Hf2ZrSe4Te2 (space group C2/m) by PBE+D3(BJ) => lattice constant a 14.33 Å, lattice constant b 3.770 Å, lattice constant c 9.011 Å, density 7.238 g/cm³, mean distance to the nearest neighbour 2.708 Å, β of the conventional cell 106.1 °
Nb3AsP2 (space group Cm, No. 8) by DFT (PBE) => lattice constant a 12.02 Å, lattice constant b 3.399 Å, lattice constant c 10.12 Å, density 6.959 g/cm³, mean distance to the nearest neighbour 2.551 Å, β of the conventional cell 106.3 °
HgBr (space group I4/mmm) by r²SCAN+D3(BJ) => lattice constant a 4.643 Å, lattice constant c 11.29 Å, density 7.651 g/cm³, mean distance to the nearest neighbour 2.589 Å, shortest distance from Hg to another atom 2.589 Å; vs observed: a = 4.667, c = 11.138 Å, density 7.51 g/cm³
PbSnS2 (space group R-3m) by DFT (PBE) => lattice constant a 4.192 Å, lattice constant c 20.54 Å, density 6.216 g/cm³, mean distance to the nearest neighbour 2.948 Å; vs observed: PbSnS2 (teallite, Pnma): density 6.36 g/cm³ (measured on mineral)
LaYNi10 (space group Pmmm, No. 47) by DFT (PBE) => lattice constant a 3.963 Å, lattice constant b 4.919 Å, lattice constant c 8.536 Å
Ni2Cu3 (space group C2/m), -1.5% biaxial strain in the (001) plane by r2SCAN meta-GGA => lattice constant a 7.732 Å, lattice constant b 3.489 Å, lattice constant c 5.524 Å, density 9.431 g/cm³, mean distance to the nearest neighbour 2.451 Å, shortest distance from Cu to its first shell of neighbours 2.455 Å
hexagonal BaTiO3 (space group P63/mmc), -1% uniaxial strain along [1-100] by DFT (PBE) => lattice constant a 5.724 Å, lattice constant c 14.08 Å, density 5.781 g/cm³, mean distance to the nearest neighbour 2.147 Å, shortest distance from Ti to its first shell of neighbours 1.959 Å, longest distance from Ti to its first shell of neighbours 2.011 Å; vs observed: unstrained BaTiO3 (hexagonal, P63/mmc): a = 5.74, c = 14.05 Å, density 5.806 g/cm³
NbRu3Al2 (space group Cmmm, No. 65), uniaxially strained by +1.2% along [001] by DFT (PBEsol) => lattice constant a 4.271 Å, lattice constant b 12.69 Å, lattice constant c 3.108 Å, density 8.870 g/cm³, mean distance to the nearest neighbour 2.614 Å, shortest distance from Nb to its first shell of neighbours 2.641 Å
Eu9W4Pd (space group P6_3/mmc, No. 194) by PBE+U => lattice constant a 10.23 Å, lattice constant c 9.849 Å
GdMn4Al8 (space group I4/mmm) by PBE+U => lattice constant a 8.861 Å, lattice constant c 5.047 Å; vs observed: a = 8.887, c = 5.119 Å (CeMn4Al8 type)
ordered Mg0.25Cd0.25Zn0.5O (space group P3m1, No. 156), +1.5% isotropic strain within the (11-20) plane by DFT (PBE) => lattice constant a 3.377 Å, lattice constant c 11.15 Å, density 5.072 g/cm³, mean distance to the nearest neighbour 2.025 Å, shortest distance from O to its first shell of neighbours 1.989 Å, longest distance from O to its first shell of neighbours 2.257 Å
MnHg2Ga2 (space group Fmmm), -2.4% biaxial strain in the (001) plane by DFT (PBEsol) (remark: not the ground state) => lattice constant a 5.760 Å, lattice constant b 7.370 Å, lattice constant c 9.004 Å, density 10.35 g/cm³, mean distance to the nearest neighbour 2.472 Å, shortest distance from Hg to its first shell of neighbours 2.672 Å
KCu3S2 (space group C2/m, No. 12) by DFT (PBEsol) => lattice constant a 14.37 Å, lattice constant b 3.828 Å, lattice constant c 8.157 Å, density 4.726 g/cm³, mean distance to the nearest neighbour 2.401 Å, β of the conventional cell 113.0 °; vs observed: a = 14.773, b = 3.946, c = 8.182 Å (single crystal, X-ray diffraction, on the paper's own axes), density 4.46 g/cm³ (CsAg3S2 type, X-ray density, X-ray diffraction)
ordered CdS0.25Se0.25Te0.5 (space group P3m1, No. 156) by r2SCAN meta-GGA => lattice constant a 4.446 Å, lattice constant c 29.03 Å, density 5.452 g/cm³, mean distance to the nearest neighbour 2.683 Å
Ru7Rh (space group Amm2, No. 38) by DFT (PBEsol) => lattice constant a 2.690 Å, lattice constant b 8.504 Å, lattice constant c 9.324 Å, density 12.62 g/cm³, mean distance to the nearest neighbour 2.620 Å
Co4B3 (space group C2/c, No. 15) by DFT (PBE) => lattice constant a 6.299 Å, lattice constant b 4.903 Å, lattice constant c 7.647 Å, density 7.680 g/cm³, mean distance to the nearest neighbour 1.963 Å, β of the conventional cell 100.9 °
Ge2SbAsTe5 (space group P3m1, No. 156), +0.5% isotropic strain within the (0001) plane by rev-vdW-DF2 => lattice constant a 4.233 Å, lattice constant c 16.81 Å, density 6.237 g/cm³, mean distance to the nearest neighbour 2.963 Å, shortest distance from Ge to its first shell of neighbours 2.968 Å, longest distance from Ge to its first shell of neighbours 3.017 Å
HfTaCSi (space group R3m) by DFT (PBE) => lattice constant a 3.201 Å, lattice constant c 20.07 Å, density 11.18 g/cm³, mean distance to the nearest neighbour 2.350 Å
Hf2TiSnS8, two-dimensional structure by DFT (PBEsol) => lattice constant a 3.555 Å, lattice constant b 12.36 Å, mean distance to the nearest neighbour 2.475 Å, height between the outermost atoms 3.274 Å
Sc2MnFeO6 (space group R3, No. 146) by DFT (PBE) => lattice constant a 5.195 Å, lattice constant c 13.99 Å, density 4.519 g/cm³, mean distance to the nearest neighbour 1.989 Å
SnPtSe4 (space group P2/m, No. 10), +1% isotropic strain within the (100) plane by r²SCAN+D3(BJ) => lattice constant a 5.674 Å, lattice constant b 3.819 Å, lattice constant c 6.583 Å, density 7.332 g/cm³, mean distance to the nearest neighbour 2.560 Å, shortest distance from Sn to its first shell of neighbours 2.687 Å
In2NAs (space group P3m1, No. 156), -1% isotropic strain within the (0001) plane by DFT (PBEsol) => lattice constant a 3.827 Å, lattice constant c 6.625 Å, density 6.296 g/cm³, mean distance to the nearest neighbour 2.286 Å, shortest distance from In to its first shell of neighbours 2.163 Å, longest distance from In to its first shell of neighbours 2.278 Å
GeZrSi2O8 (space group Amm2, No. 38), at 1.5 gigapascals by DFT (PBEsol) => lattice constant a 3.550 Å, lattice constant b 5.869 Å, lattice constant c 11.33 Å, density 4.897 g/cm³, mean distance to the nearest neighbour 1.798 Å, mean distance from the Ge site to its 4 nearest neighbours 1.822 Å
antimony selenide (space group Pnma, No. 62), uniaxially strained by -1.5% along [010] by PBE+D3(BJ) => lattice constant a 11.73 Å, lattice constant b 3.928 Å, lattice constant c 11.39 Å, density 6.083 g/cm³, mean distance to the nearest neighbour 2.687 Å, shortest distance from Sb to its first shell of neighbours 2.641 Å; vs observed: Sb2Se3 (Pnma): a = 11.68 Å (300 K, on the paper's own axes); unstrained Sb2Se3 (orthorhombic, Pnma): density 5.8 g/cm³